PBEsol+D3(BJ) predicts that triclinic C18H12N4 (P-1, no. 2) (external pressure of 2 GPa) has an electron band mass of 0.89 mₑ.
HSE06 gives RhAgIr6 (P4/mmm) a formation energy of 0.27 eV/atom.
r²SCAN predicts that copper(II) molybdate-III (+2% biaxial strain in (001), no Poisson relaxation) has a net magnetization of 0.17 μ_B/atom.
HSE06 predicts that orthorhombic HfO8SiSn2 (Pmmn, no. 59) has a cell volume per atom of 11.0 Å3/atom.
r²SCAN predicts that tetragonal O6Ru2V (P42/mnm, no. 136) has a formation energy of -1.63 eV/atom.
PBEsol gives tetragonal BeTe2Zn (P-4m2, no. 115) ((001) plane strained biaxially by +0.75%) an a of 4.150 Å, a unit cell dimension c of 5.836 Å, a ρ of 5.446 g/cc, a mean NN distance of 2.503 Å, a minimum first-shell distance around Be of 2.468 Å and a longest center-to-vertex distance in the Be coordination polyhedron of 2.468 Å.
HSE06 gives Ag2ZnSiSe2Te2 (C2) (on the lattice of Ag2CdSiSe2Te2) a theoretical lowest direct bandgap of 1.023 eV.
r²SCAN gives rhombohedral N7Nb2Ti3V2 (R3m, no. 160) ((0001) plane strained biaxially by +2.25%) (remark: doubtful) a strain energy per atom of 12.35 meV per atom.
r²SCAN+D3(BJ) predicts that triclinic Mo2Se3Te (P-1, no. 2) (P-1 chemical order, 46% hetero-pairs) has a cell volume per atom of 22.2 Å3/atom.
r²SCAN+rVV10 gives rhombohedral F3H3Mo (R3m, no. 160) (external pressure of 4 GPa) an electron band mass of 2.79 mₑ.
PBEsol+DMFT predicts that monoclinic Fe3Sn4 (C2/m, no. 12) (external pressure of 4.5 GPa) has a theoretical bandgap energy of 0.00 eV.
MS2 gives hexagonal SnZr2 (P63/mmc, no. 194) (remark: doubtful: it includes the strain energy of another functional's geometry) a formation energy of -0.60 eV/atom.
PBEsol+DMFT predicts that tetragonal Ba2CuFeO3S (P4/nmm, no. 129) (in the unit cell of Sr2CuFeO3S) has a theoretical bandgap energy of 1.50 eV.
PET-MAD-S 1.6+D3(BJ) (machine-learned potential) predicts that monoclinic C28H16N2 (C2/c, no. 15) (external pressure of 3 GPa) has a cell volume per atom of 8.7 Å3/atom. Experimentally, C28H16N2 (C2/c) at ambient pressure has a volume of 10.38 Å³/atom (190 K, diffraction).
PBEsol gives tetragonal Pd2Sn2Y (P4/nmm, no. 129) a formation energy of -0.75 eV/atom.
PET-OMAD-S (machine-learned potential) gives tetragonal silver tetrathioarsenate (Ag3AsS4) (I-42m, no. 121) a polycrystalline shear modulus in the Voigt-Reuss-Hill approximation of 13.13 GPa, a Young's modulus (Voigt–Reuss–Hill average) of 36.78 GPa, a c11 of 72.59 GPa, a c12 of 57.65 GPa, a c13 of 55.71 GPa and a c33 of 71.66 GPa.
HSE06 predicts that trigonal K6OSe2 (P-3m1, no. 164) has an a of 7.406 Å, a unit cell dimension c of 5.521 Å, a ρ of 2.587 g/cc, a mean NN distance of 2.758 Å, a minimum first-shell distance around K of 2.578 Å and a longest center-to-vertex distance in the K coordination polyhedron of 2.578 Å.
WC gives orthorhombic caesium cyanide (CsCN) (Pmmn, no. 59) (remark: doubtful) a direction-averaged hole mass mh (harmonic mean) of 2.031 mₑ.
HSE06 gives Sc2Te3 (R-3c) a theoretical bandgap energy of 1.06 eV.
r²SCAN gives triclinic AsAu5S4 (P-1, no. 2) (remark: doubtful: it includes the strain energy of another functional's geometry) a formation energy of 0.03 eV/atom.
PBEsol predicts that gamma-trititanium pentaoxide (under uniaxial strain of -3.6% in the [100] direction) has a cell volume per atom of 10.3 Å3/atom. Experimentally, unstrained Ti3O5 (C2/c) has a volume of 10.68 Å³/atom (300 K, diffraction).
HSE06 predicts that cubic GaMn2Nb (Fm-3m, no. 225) (alternating spin-up and spin-down (110) planes) has a theoretical bandgap energy of 0.00 eV.
r²SCAN gives Fe2Pd3Au (P4/mmm) (spins ferromagnetic) a net magnetization of 1.21 μ_B/atom.
HISS+SOC gives ZrIr2Co (P4/mmm) a theoretical bandgap energy of 0.00 eV.